Calculated properties

We ran r2SCAN+rVV10 on MoTe4Br (P-1) (at 1 GPa) (remark: doubtful) and found that its harmonic mean of the directional hole effective masses is 0.833 m0.

We ran MACE-MPA-0 (machine-learned potential) on SbAs (C2) (remark: doubtful: it relaxed to a cell whose proportions differ from the given one's by over 8%) and found that its atomic volume is 27.8 Å3/atom. In the lab, SbAs (R-3m) shows a volume of 25.35 Å³/atom (diffraction).

We ran vdW-DF2 on Au4C2N3F3 (P-62m) and found that its theoretical band-gap energy is 0.00 eV.

We ran PET-OMat-S (machine-learned potential) on intermetallic Fe2PtNi (Pmm2) and found that its atomic volume is 12.7 Å3/atom.

When intermetallic Ag3In3Bi2 (Pm) is calculated with r2SCAN, the shortest Ag–X distance (X in the first shell) is 2.844 Å and the maximum first-shell bond length around silver is 3.465 Å.

When SnHfSi2O8 (Imm2) is calculated with HSE06@PBE, the theoretical band-gap energy is 4.84 eV.

When Ge3Si (R-3m) is calculated with GFN1-xTB (tight binding) (remark: without LO-TO splitting), the highest Γ-point phonon frequency is 379 1/cm.

When SnP (I4mm) (-1% biaxial strain in the (001) plane) is calculated with PBEsol, the average DOS within approximately ±0.2 eV of the Fermi level is 0.250 states/eV per atom and the average Fermi velocity is 13.38 10⁵ m/s.